PbCdSeTe in R3m / DFT (PBE) / cell volume per atom 29 Å^3/atom
MgInPt₂Zn₂ in Imm2 / PET-MAD-S 1.6 (machine-learned potential) / cell volume per atom 16 Å^3/atom
MnCoSeTe in P3m1 / MACE-MPA-0 (machine-learned potential) / cell volume per atom 19 Å^3/atom
TiNiGe in Pnma / PET-OMat-S (machine-learned potential) / cell volume per atom 14 Å^3/atom
ScTaS₆ in Pm / r²SCAN+D3(BJ) / cell volume per atom 19 Å^3/atom
Li₂BiNbO₆ in R-3 / r2SCAN meta-GGA / cell volume per atom 11 Å^3/atom
diamond (carbon) / PET-OMAD-S (machine-learned potential) / cell volume per atom 6 Å^3/atom; vs experiment: volume = 5.67 Å³/atom (diffraction)
InGa₂Sb₃ in P3m1 / DFT (PBEsol) / cell volume per atom 31 Å^3/atom
ordered Ga₀.₇₅Al₀.₂₅N in Pmc2₁ / DFT (PBE) / cell volume per atom 11 Å^3/atom
fcc metallic rhodium / r2SCAN meta-GGA / cell volume per atom 14 Å^3/atom; vs experiment: volume = 13.75 Å³/atom (diffraction)
LuRuB₄ in Pbam / DFT (PBE) / cell volume per atom 10 Å^3/atom
ZrSi₂N₄ in P2₁/m / PET-MAD-S 1.6+D3(BJ) (machine-learned potential) / cell volume per atom 12 Å^3/atom
ordered Mg₀.₅Zn₀.₅O in R3m / DFT (PBE) / cell volume per atom 12 Å^3/atom
PdAu in R-3m / PET-OMat-S (machine-learned potential) / cell volume per atom 17 Å^3/atom
alpha-chromium metal / DFT (PBEsol) / cell volume per atom 11 Å^3/atom; vs experiment: volume = 11.99 Å³/atom (diffraction)
B2 ruthenium monoaluminide / DFT (PBEsol) / cell volume per atom 13 Å^3/atom; vs experiment: volume = 13.39 Å³/atom (diffraction)
Ca₂SbBr in P-6m2 / PET-OMat-S (machine-learned potential) / cell volume per atom 38 Å^3/atom
HfNb2C3 in Immm / PET-OMat-S (machine-learned potential) / cell volume per atom 12 Å^3/atom
Mg₂CdZnO₄ in R3m / DFT (PBE) / cell volume per atom 11 Å^3/atom
2H-WSSe in P6₃mc / SevenNet-0+D3(BJ) (machine-learned potential) / cell volume per atom 19 Å^3/atom
calcium carbodiimide in C2/m / rev-vdW-DF2 / cell volume per atom 15 Å^3/atom; vs experiment: CaCN2 (R-3m): volume = 14.54 Å³/atom (diffraction)
ordered Ta₀.₅Nb₀.₅C in P-6m2 / r2SCAN meta-GGA / cell volume per atom 13 Å^3/atom
antimony(III) sulfide in R-3m / SevenNet-l3i5+D3(BJ) (machine-learned potential) / cell volume per atom 23 Å^3/atom; vs experiment: Sb2S3 (Pnma): volume = 24.41 Å³/atom (diffraction)
anatase titania / DFT (PBE) / cell volume per atom 12 Å^3/atom; vs experiment: volume = 11.37 Å³/atom (298 K, diffraction)
zinc-blende aluminium arsenide / DFT (PBEsol) / cell volume per atom 23 Å^3/atom; vs experiment: volume = 22.67 Å³/atom (diffraction)
B1 silver(I) bromide / DFT-LDA / cell volume per atom 22 Å^3/atom; vs experiment: volume = 24.04 Å³/atom (diffraction)
L10 NiZn / WC / cell volume per atom 12 Å^3/atom; vs experiment: volume = 12.19 Å³/atom (diffraction)
BaNi₂As₂ in C2/m / DFT (PBEsol) / cell volume per atom 19 Å^3/atom
tausonite (strontium titanium oxide) / RPBE / cell volume per atom 13 Å^3/atom; vs experiment: volume = 11.91 Å³/atom (diffraction)
K₈ZnHgP₂As₂ in Pm / PET-OMat-S (machine-learned potential) / cell volume per atom 37 Å^3/atom
magnesia in Fm-3m / DFT (PBEsol) / cell volume per atom 9 Å^3/atom; vs experiment: volume = 9.28 Å³/atom (77 K, diffraction)
TiSiO4 in F-43m / LAK / cell volume per atom 21 Å^3/atom